Computed values

* Pt<sub>4</sub>Ru [No. 166]: HISS DOS within ~0.2 eV of E<sub>F</sub> 0.842 states/eV per atom
* YAu2Si2 [I4/mmm]: DFT-PBEsol DOS within ~0.2 eV of E<sub>F</sub> 0.240 states/eV per atom
* NiCu<sub>2</sub> [No. 63]: BEEF-vdW DOS within ~0.2 eV of E<sub>F</sub> 0.483 states/eV per atom
* Ba2ScO3 [Immm], -0.75% uniaxial strain along [001]: DFT-PBEsol DOS within ~0.2 eV of E<sub>F</sub> 0.136 states/eV per atom, elastic strain energy 0.435 meV atom⁻¹, uniaxial normal stress (compression negative) -1.048 GPa
* L12 PbPt<sub>3</sub> [No. 221]: DFT-PBEsol DOS within ~0.2 eV of E<sub>F</sub> 0.302 states/eV per atom, ⟨v<sub>F</sub>⟩ 2.967 10⁵ m/s
* Al<sub>2</sub>Zn<sub>2</sub>Sr [No. 123]: rSCAN DOS within ~0.2 eV of E<sub>F</sub> 0.284 states/eV per atom
* Sn<sub>3</sub>Co<sub>2</sub> [No. 164], using the Co<sub>2</sub>In<sub>3</sub> cell parameters: HISS DOS within ~0.2 eV of E<sub>F</sub> 0.329 states/eV per atom
* CaF2-type nickel disilicide, (111) biaxial strain, ε = +2.4%: GAM DOS within ~0.2 eV of E<sub>F</sub> 0.313 states/eV per atom, ⟨v<sub>F</sub>⟩ 6.561 10⁵ m/s, direction-averaged Drude plasma frequency 5.596 eV, unscreened plasma energy in the basal plane 5.692 eV, ω<sub>p</sub> ∥ c 5.397 eV, bulk resistivity × MFP, directional mean 12.21 10⁻¹⁶ Ω m² [expt.: unstrained NiSi2 (Fm-3m): plasma energy 4.6 eV (Drude fit to optical constants); unstrained NiSi2 (Fm-3m): plasma energy 4.6 eV]
* AuZr [No. 129]: DFT-r2SCAN DOS within ~0.2 eV of E<sub>F</sub> 0.512 states/eV per atom, ⟨v<sub>F</sub>⟩ 5.135 10⁵ m/s
* TaSi [Pnma], +0.5% uniaxial strain along [001]: r²SCAN+SOC DOS within ~0.2 eV of E<sub>F</sub> 0.468 states/eV per atom, elastic strain energy 0.413 meV atom⁻¹, uniaxial normal stress (compression negative) 1.719 GPa
* SnCu<sub>2</sub>Au [No. 38]: DFT-r2SCAN DOS within ~0.2 eV of E<sub>F</sub> 0.247 states/eV per atom
* TaTiCN [No. 166]: r²SCAN+SOC DOS within ~0.2 eV of E<sub>F</sub> 0.328 states/eV per atom
* InSH [No. 187]: DFT-r2SCAN DOS within ~0.2 eV of E<sub>F</sub> 0.264 states/eV per atom, ⟨v<sub>F</sub>⟩ 5.219 10⁵ m/s
* Nb<sub>2</sub>Ta [No. 65]: BLYP DOS within ~0.2 eV of E<sub>F</sub> 1.503 states/eV per atom
* SnSi<sub>4</sub>Ge<sub>2</sub>C [No. 6], +2% (001) biaxial strain, out-of-plane dimension fixed: optPBE-vdW DOS within ~0.2 eV of E<sub>F</sub> 0.122 states/eV per atom, elastic strain energy 8.835 meV atom⁻¹, avg. in-plane stress (+ = tension) 3.400 GPa
* PdVGeSi [No. 31]: DFT-r2SCAN DOS within ~0.2 eV of E<sub>F</sub> 0.720 states/eV per atom
* L12 TiAl3 [Pm-3m]: DFT-PBEsol DOS within ~0.2 eV of E<sub>F</sub> 0.592 states/eV per atom, ⟨v<sub>F</sub>⟩ 5.194 10⁵ m/s, Hill shear modulus 74.92 GPa, VRH Young's modulus 183.8 GPa, energy relative to the I4/mmm phase 26.89 meV atom⁻¹, ν<sub>VRH</sub> 0.227 [expt.: TiAl3 (DO_22, I4/mmm): Young's modulus 216 GPa (298 K); TiAl3 (tI8, I4/mmm): shear modulus 93 GPa (polycrystal, average of single-crystal constants); TiAl3 (I4/mmm): Poisson's ratio 0.196 (ultrasonic pulse echo)]
* Ti2RuZn [P4/mmm], -2% uniaxial strain along [001]: DFT-HSE06 DOS within ~0.2 eV of E<sub>F</sub> 0.247 states/eV per atom, ⟨v<sub>F</sub>⟩ 3.536 10⁵ m/s, elastic strain energy 2.864 meV atom⁻¹, uniaxial normal stress (compression negative) -3.102 GPa
* ordered Ga<sub>0.5</sub>Al<sub>1.5</sub>NSb [No. 115]: DFT-PBEsol DOS within ~0.2 eV of E<sub>F</sub> 0.220 states/eV per atom
* HfTa<sub>2</sub>Si<sub>2</sub>C<sub>5</sub> [No. 156]: DFT-PBEsol DOS within ~0.2 eV of E<sub>F</sub> 0.323 states/eV per atom
* Mg5Cu [P-62m]: DFT-r2SCAN DOS within ~0.2 eV of E<sub>F</sub> 0.262 states/eV per atom, direction-averaged Drude plasma frequency 6.255 eV, unscreened plasma energy in the basal plane 6.067 eV, ω<sub>p</sub> ∥ c 6.614 eV, bulk resistivity × MFP, directional mean 13.41 10⁻¹⁶ Ω m², ρ<sub>0λ</sub> within the basal plane 14.01 10⁻¹⁶ Ω m²
* AuPt<sub>5</sub> [No. 123]: DFT-PBEsol DOS within ~0.2 eV of E<sub>F</sub> 1.468 states/eV per atom
* Cu<sub>2</sub>GeTe<sub>3</sub> (copper germanium telluride) [No. 44], (010) biaxial strain, ε = +1%: r²SCAN+SOC DOS within ~0.2 eV of E<sub>F</sub> 0.157 states/eV per atom, elastic strain energy 1.752 meV atom⁻¹, avg. in-plane stress (+ = tension) 1.026 GPa
* W3Ag [Pm-3m]: HISS DOS within ~0.2 eV of E<sub>F</sub> 0.388 states/eV per atom, ⟨v<sub>F</sub>⟩ 8.143 10⁵ m/s
* Sn<sub>2</sub>CaAs [No. 123], using the CaSn<sub>2</sub>Sb cell parameters: PBEsol+D3(BJ) DOS within ~0.2 eV of E<sub>F</sub> 0.568 states/eV per atom, ⟨v<sub>F</sub>⟩ 6.686 10⁵ m/s
* Nb2B3 [Imm2], on the lattice of W2B3: DFT-r2SCAN DOS within ~0.2 eV of E<sub>F</sub> 0.406 states/eV per atom, direction-averaged Drude plasma frequency 4.660 eV, bulk resistivity × MFP, directional mean 10.14 10⁻¹⁶ Ω m²
* SrSbAs [No. 156], using the BaSbAs cell parameters: TASK DOS within ~0.2 eV of E<sub>F</sub> 0.217 states/eV per atom
* WNbTa<sub>4</sub>C<sub>3</sub> [No. 156]: N12 (remark: doubtful: the k-mesh, or the interpolation on it, may be too coarse) DOS within ~0.2 eV of E<sub>F</sub> 0.317 states/eV per atom
* Ni<sub>2</sub>LiP<sub>2</sub> [No. 139]: DFT-r2SCAN DOS within ~0.2 eV of E<sub>F</sub> 0.482 states/eV per atom
* 4H-copper: DFT-HSE06 DOS within ~0.2 eV of E<sub>F</sub> 0.232 states/eV per atom, structural energy difference ΔE relative to the fcc phase 5.93 meV atom⁻¹
* Lu3RhNi2 [P4/mmm], on the lattice of Sc3RhNi2: HSE12s DOS within ~0.2 eV of E<sub>F</sub> 0.412 states/eV per atom
* Hf<sub>3</sub>S<sub>3</sub>Se<sub>2</sub>Te [No. 156]: DFT-r2SCAN DOS within ~0.2 eV of E<sub>F</sub> 0.183 states/eV per atom